## Co$_5$Cu$_2$ (space group No. 156)
PET-OMat-S (machine-learned potential) results
VRH shear modulus G: 75.28 GPa
isotropic Young's modulus in the Voigt–Reuss–Hill (VRH) scheme: 196.2 GPa
C$_{11}$: 287.1 GPa
C$_{12}$: 132.2 GPa
C$_{13}$: 87.54 GPa
C$_{33}$: 308.8 GPa

## LaRhGa (space group P63/mmc), (11-20) surface, 4.4 Å film
r2SCAN results
average nearest-neighbor distance: 2.589 Å
film thickness t from the outermost nuclear positions: 3.106 Å
minimum interatomic distance: 2.452 Å

## cubic BaFeO$_3$, arsenic-on-iron substitution, sublattice concentration 1/7
PBEsol+DMFT results
maximum long-time d-shell magnetic moment in the paramagnetic phase: 3.983 μB
largest unscreened (instantaneous) d-shell local moment: 4.108 μB

## BaAu$_3$Si (space group No. 12)
PBEsol results
average DOS within approximately ±0.4 eV of the Fermi level: 0.417 states/eV per atom

## YAlGeO$_5$ (space group No. 55), bismuth-on-germanium substitution, sublattice concentration 1/4
BEEF-vdW results
remark: doubtful: it includes the strain energy of another functional's geometry
ΔE$_{sub}$: 3.87 eV

## Mg$_4$Co(001) surface (space group No. 15), 11.7 Å slab
rMS-RPBEl results
total magnetic moment per atom: 0.20 Bohr magnetons per atom

## NaPdTl$_2$F$_6$ (space group No. 139), germanium-on-thallium substitution, sublattice concentration 1/6
PBEsol results
remark: doubtful: the average over energy may be far from the value at the Fermi level itself, and can even change the other way
average DOS within approximately ±0.4 eV of the Fermi level: 0.234 states/eV per atom

## Sr$_4$BiSbBr$_2$ (space group No. 11)
HSE06 results
calculated band-gap energy: 1.34 eV

## ScInAl (space group No. 187)
r2SCAN results
lattice parameter along the a axis: 4.653 Å
unit-cell parameter c: 3.253 Å
density: 5.085 g cm⁻³
average nearest-neighbor distance: 2.838 Å
minimum interatomic distance: 2.686 Å

## ZrTaC2 (space group C2/m), (010) surface, 8.0 Å film
BLYP results
calculated band-gap energy: 0.00 eV

## Au$_2$InSn(11$\bar{2}$0) surface (space group No. 160), 4.0 Å slab
HISS results
work function φ: 4.43 eV

## NiC$_2$N$_2$S$_2$ (space group No. 12)
rev-vdW-DF2 results
mean atomic volume: 15.5 Å3/atom
experiment: volume = 15.96 Å³/atom (2 K, diffraction)

## TiNb$_2$C$_2$(110) surface (space group No. 15), 13.3 Å slab
HSE06 results
calculated band-gap energy: 0.00 eV

## Zn3AlGa4 (space group R-3m)
HISS results
remark: doubtful: the cell and its end members may not have kept one structure
energy relative to the composition-weighted average of Zn$_3$Ga$_5$ and Zn$_3$Al$_5$ in their R$\bar{3}$m forms: 22.41 meV atom⁻¹

## SrCa$_3$Cu$_4$ (space group No. 156)
PBEsol results
remark: without LO-TO splitting
highest Γ-point phonon frequency: 214 cm-1

## YPdAs (space group P31m), neutral Y vacancy, 27-atom cell
r2SCAN results
mean radial displacement of the defect's first coordination shell (positive outward): 0.023 Å
largest host-atom relaxation distance: 0.244 Å

## InGa$_2$N$_3$ (space group No. 31), lead-on-indium substitution, sublattice concentration 1/4
LDA results
remark: doubtful
net spin magnetisation per cell: 0.000 μB
maximum local spin moment: 0.000 μB

## CuSi2P3 (space group Cc), As substituting for P (site 2 of 3), 1 in 18
M06 results
calculated largest E$_g$ near the Fermi energy: 1.835 eV
calculated occupied-unoccupied gap: 1.835 eV

## In$_2$AlGa$_5$Te$_4$S$_4$ (space group No. 8)
HSE06+D3 results
mean interatomic distance between gallium and its 4 nearest neighbouring atoms: 2.501 Å
mean interatomic distance between aluminum and its 4 nearest neighbouring atoms: 2.447 Å

## Ag$_4$Cu$_3$Al (space group No. 160), indium-on-silver substitution (site 1 of 4), sublattice concentration 1/16
vdW-DF3-opt1 results
average DOS within approximately ±0.4 eV of the Fermi level: 0.288 states/eV per atom

## LaY$_4$Al$_2$ (space group No. 166)
v2-sregTM results
average DOS within approximately ±0.2 eV of the Fermi level: 0.875 states/eV per atom

## HfTa$_3$V$_8$ (space group No. 156)
PET-MAD-S 1.6 (machine-learned potential) results
K$_0$: 152 GPa

## BeTlCl3 (space group C2/m), (110) surface, 13.6 Å film
r²SCAN+rVV10 results
surface energy: 0.23 J m-2

## Na2LiTlCl6 (space group R3), neutral Na vacancy (site 2 of 2), 40-atom cell, from the pure elements
LDA results
remark: doubtful: it includes the strain energy of another functional's geometry
energy of formation: 5.18 eV

## Ta$_2$VO$_6$ (space group No. 12), neutral oxygen-site vacancy (next to 1 Ta), 36-atom simulation cell
vdW-DF-C09 results
net spin magnetisation per cell: 12 μB
maximum local spin moment: 2.719 μB

## CaRuIrSi2 (space group I-4m2), neutral Si-on-Ru antisite, 25-atom cell, from the pure elements
r2SCAN results
energy of formation: 2.20 eV

## RuPt$_2$Ni$_2$Al$_5$(110) surface (space group No. 99), 6.4 Å slab
HSE06 results
work function φ: 4.85 eV

## Ba$_8$Te$_2$SeSI$_4$ (space group No. 71)
SG4 results
remark: doubtful: it includes the strain energy of another functional's geometry
E$_f$: -1.66 eV per atom

## La$_2$CoPdC (space group No. 123), silver-on-palladium substitution, sublattice concentration 1/6
r²SCAN-L results
average DOS within approximately ±0.4 eV of the Fermi level: 0.559 states/eV per atom

## ZrNbMoIr (space group No. 216), tin-on-niobium substitution, 25% Sn-doped
r2SCAN results
average DOS within approximately ±0.4 eV of the Fermi level: 0.390 states/eV per atom

## Pd$_3$CuZn(010) surface (space group No. 63), 8.3 Å slab
HSE06 results
average DOS within approximately ±0.2 eV of the Fermi level: 0.333 states/eV per atom

## CsRb2LaF6 (space group C2/m), (010) surface, 7.0 Å film
vdW-DF3-opt1 results
remark: doubtful: it includes the strain energy of another functional's geometry
surface energy: 0.22 J m-2